DFT results

- HfTiVN3 [P3m1]: HISS lowest Γ-point phonon frequency excluding acoustic modes (imaginary reported as negative) 121.7 1/cm
- A15 IrV$_3$, uniaxial strain ∥ [001]: +1.5%: HSE06 lowest Γ-point phonon frequency excluding acoustic modes (imaginary reported as negative) 145.4 1/cm
- tetragonal Ga$_2$NiSe$_4$ [P$\bar{4}$2m]: SCAN+rVV10 magnetic moment 0.29 Bohr magnetons per atom
- L12 CuAu$_3$, strained +1.2% in shear between [110] and [001]: r²SCAN calculated bandgap energy 0.00 eV [measured: unstrained CuAu3 (ordered L1_2, Pm-3m): band gap 0 eV (metallic, no gap)]
- Nb7Au [P4/mmm]: optPBE-vdW atomic volume 18.1 Å³/atom
- Zr6NiIn2 [P-62m]: r²SCAN cell length a 8.084 angstrom, c lattice constant 3.437 angstrom, mass density 7.134 g/cm³, average nearest-neighbour interatomic distance 2.844 angstrom, average distance d$_{avg}$ from In to the 11 nearest atoms 3.124 angstrom
- tetragonal ordered ZnSe$_{0.8}$Te$_{0.2}$ [I$\bar{4}$m2], biaxially strained by -1% in the (100) plane: PET-OMAD-S+D3(BJ) (machine-learned potential) atomic volume 22.4 Å³/atom
- rhombohedral RuLaBa$_2$O$_6$ [R$\bar{3}$], (0001) plane strained biaxially by +1.5%, remaining dimensions unchanged: SevenNet-0 (machine-learned potential) (remark: not the ground state; without LO-TO splitting) top zone-centre optical mode 672 1/cm
- cubic PtMoNb$_2$ [Fm$\bar{3}$m]: AM05 ΔH$_f$ -0.21 eV per atom
- 10H-SiC [P3m1], pressure: 16 GPa: PBEsol lowest Γ-point phonon frequency excluding acoustic modes (imaginary reported as negative) 90.09 1/cm, average ε$_∞$ 7.043, directionally averaged long-wavelength refractive index 2.654, optical birefringence (extraordinary minus ordinary) 0.054 [measured: SiC (F-43m) at ambient pressure: electronic permittivity 6.52; SiC (hexagonal (moissanite), P63mc) at ambient pressure: refractive index 2.65 (single crystal); SiC (phase not stated) at ambient pressure: size of the birefringence 0.043 (single crystal, at 589 nm)]
- trigonal Pt$_2$HfSe$_5$Te [P3m1], (0001) plane strained biaxially by -2.4%, remaining dimensions unchanged: rVV10 lowest Γ-point phonon frequency excluding acoustic modes (imaginary reported as negative) 24.88 1/cm
- trigonal Ti$_2$N [P$\bar{3}$m1]: PBEsol atomic volume 12.1 Å³/atom [measured: Ti2N (I41/amd): volume 12.58 Å³/atom (diffraction)]
- monoclinic PtSnHf$_2$Se$_8$ [P2/m], under uniaxial strain of +2.4% in the [100] direction, other dimensions fixed: r2SCAN+D3(BJ) (remark: without LO-TO splitting) top zone-centre optical mode 240 1/cm
- orthorhombic InAgNiAu [F222]: HISS calculated bandgap energy 0.00 eV
- Mn2FeAl [P4/mmm]: HISS (remark: doubtful: it relaxed to a cell whose proportions differ from the given one's by over 8%) atomic volume 15.5 Å³/atom
- Mg2Pb4TeSSe4 [C2/m]: HISS atomic volume 26.7 Å³/atom